Computed values

Q: What does revPBE+D3(BJ) give for wurtzite ZnS?
A: The volume is 19.2 Å³/atom.
As measured, it has a volume of 19.81 Å³/atom (diffraction).

Task: estimate the PBE+D3(BJ) result for zinc-blende CdTe (F-43m) (+3.6% uniaxial strain along [001]).
Answer: volume 35.4 Å³/atom
In experiments on unstrained CdTe (F-43m), the volume is 34.01 Å³/atom (diffraction).

Task: estimate the hybrid DFT (HSE06) result for NaCl-type KH.
Answer: calculated band gap 4.25 eV

Q: What does DFT-PBE give for ZnTe (P63/mmc)?
A: The density of states within about 0.2 eV of the Fermi level is 0.288 states/eV per atom and the mean Fermi velocity is 5.018 10⁵ m/s.

Task: estimate the PBE+D3(BJ) result for SbNbCl8 (Cmmm).
Answer: hole mass (harmonic mean over directions) 0.771 m_e

Q: What does DFT-PBE give for FeSb3 (Im-3)?
A: The lowest optical phonon at the zone centre (negative if imaginary) is 66.94 cm⁻¹.

Q: What does DFT-PBEsol give for Cr2TaNbO8 (Imm2)?
A: The energy of formation is -2.50 eV/atom.

Task: estimate the DFT-PBE result for TaSbO5 (C2/m).
Answer: mean electron mass 0.43 m_e

Q: What does DFT (r2SCAN) give for Nb2Ru4CuAl3 (Amm2) (under biaxial strain of -0.8% in the (010) plane)?
A: The lattice constant a is 3.064 Å, the lattice constant b is 4.303 Å, the lattice constant c is 21.52 Å, the density is 8.600 g/cm³, the mean distance to the nearest neighbour is 2.578 Å and the shortest distance from Ru to its first shell of neighbours is 2.552 Å.

Task: estimate the DFT-PBE result for Pb5Sn5S6Te4 (Cm) (under biaxial strain of -2.4% in the (100) plane).
Answer: energy relative to the unstrained cell 9.787 meV/atom and mean in-plane stress, positive in tension -2.273 GPa

Task: estimate the PET-OMat-S (machine-learned potential) result for chalcopyrite CdSnP2 (I-42d).
Answer: bulk modulus 55 GPa

Q: What does DFT-PBE give for Mg4CdZnAs4 (Pm) (-1.5% (100) biaxial strain, out-of-plane dimension fixed)?
A: The mean electron mass is 0.21 m_e.